Simulation summary

| Crystal | Space group | Theory | Result | expt. |
|---|---|---|---|---|
| Ir<sub>2</sub>LaP<sub>2</sub> | P4/nmm, No. 129 | DFT (r2SCAN) | volume per atom 17.0 Å³ per atom | - |
| HfNi5 | F-43m | DFT (r2SCAN) | theoretical density 10.82 g/cm³; E<sub>compound</sub> − E<sub>competing</sub> phases 19 meV per atom; crystal binding energy relative to isolated atoms 5.25 eV atom⁻¹; total DOS at the Fermi energy 0.71 per eV per atom | - |
| YCsS<sub>2</sub> | P6<sub>3</sub>/mmc, No. 194 | r2SCAN+rVV10 | volume per atom 28.6 Å³ per atom | - |
| ordered Cs0.5Na0.5Cl | R-3m | r2SCAN+rVV10 | formation energy per atom -2.17 eV atom⁻¹ | - |
| LiClO4 | R-3 | r2SCAN+rVV10 | calculated ΔE (lowest direct gap − fundamental gap, free-standing 1L) 0.00 eV; ionisation energy of a free-standing layer 8.66 eV; vacuum level difference across the freestanding monolayer 0.00 eV; calculated E<sub>g</sub>(monolayer) − E<sub>g</sub>(bulk) 0.30 eV; isolated-layer net areal moment density m/A 0 μB per nm² | - |
| Cs2CrF4 | C2/m | r2SCAN+U | volume per atom 22.7 Å³ per atom | - |
| VHfSi | I4/mmm, No. 139 | DFT-PBE | calculated E<sub>gap</sub> 0.00 eV | - |
| As<sub>2</sub>Cl<sub>6</sub>O | P-1, No. 2 | r2SCAN+rVV10 | volume per atom 25.8 Å³ per atom | - |
| MnGdCl | P6<sub>3</sub>/mmc, No. 194 | DFT-PBE | calculated E<sub>gap</sub> 0.00 eV | - |
| NH<sub>4</sub>Se<sub>2</sub>Br<sub>3</sub> | P-1, No. 2 | r2SCAN+D4 | theoretical density 3.35 g/cm³; E<sub>compound</sub> − E<sub>competing</sub> phases 33 meV per atom | - |
| Bi<sub>2</sub>LaLiK<sub>2</sub> | P-4m2, No. 115 | DFT (r2SCAN) | formation energy per atom -0.78 eV atom⁻¹ | - |
| VNaRb<sub>2</sub>O<sub>4</sub> | I-4, No. 82 | DFT (r2SCAN) | volume per atom 18.0 Å³ per atom | - |
| Au<sub>2</sub>Gd | P6<sub>2</sub>22, No. 180 | DFT (r2SCAN) | formation energy per atom -0.76 eV atom⁻¹ | - |
| Li3BN2 | C2/c | r2SCAN+rVV10 | net magnetic moment μ 0.00 μB per atom | - |
| MnCrAs | P4/nmm, No. 129 | DFT (r2SCAN) | net magnetic moment μ 0.00 μB per atom | - |
| TlAgSe | Pnma | DFT-PBE | volume per atom 25.4 Å³ per atom | volume = 25.11 Å³/atom (diffraction) |
| C15 ScAl2 | Fd-3m | DFT-PBE | formation energy per atom -0.48 eV atom⁻¹ | formation enthalpy = -141.6 kJ/mol (reaction calorimetry) |
| TcWCl<sub>6</sub> | P-31m, No. 162 | r2SCAN+U+rVV10 | volume per atom 23.2 Å³ per atom | - |
| TlBrO<sub>3</sub> | R3m, No. 160 | r2SCANh | calculated direct gap E<sub>g</sub>^dir 5.13 eV; calculated band-gap energy (incl. SOC) 4.64 eV; theoretical density 6.22 g/cm³; E<sub>compound</sub> − E<sub>competing</sub> phases 245 meV per atom | - |
| Li2Cr3V2S8 | P-3m1 | r2SCAN+rVV10 | max. atomic moment 2.68 μ_B; magnetization 0.00 T; energy by which FM order is favored over the best competing order -18 meV per magnetic atom | - |
| FeZnO<sub>2</sub> | C2/m, No. 12 | r2SCAN+U | max. atomic moment 3.47 μ_B; magnetization 0.00 T; energy by which FM order is favored over the best competing order -5.5 meV per magnetic atom | - |
| matlockite-type BaClF | P4/nmm | r2SCAN+rVV10 | theoretical density 4.63 g/cm³; E<sub>compound</sub> − E<sub>competing</sub> phases -59 meV per atom; crystal binding energy relative to isolated atoms 5.18 eV atom⁻¹ | density = 4.51 g/cm³ (tetragonal, 291 K) |
| double perovskite YBa<sub>2</sub>SbO<sub>6</sub> | - | DFT (r2SCAN) | theoretical density 6.44 g/cm³; E<sub>compound</sub> − E<sub>competing</sub> phases -110 meV per atom; crystal binding energy relative to isolated atoms 5.73 eV atom⁻¹ | - |
| Pa<sub>2</sub>RbCsS<sub>6</sub> | P4/mmm, No. 123 | r2SCAN+rVV10 | volume per atom 29.0 Å³ per atom | - |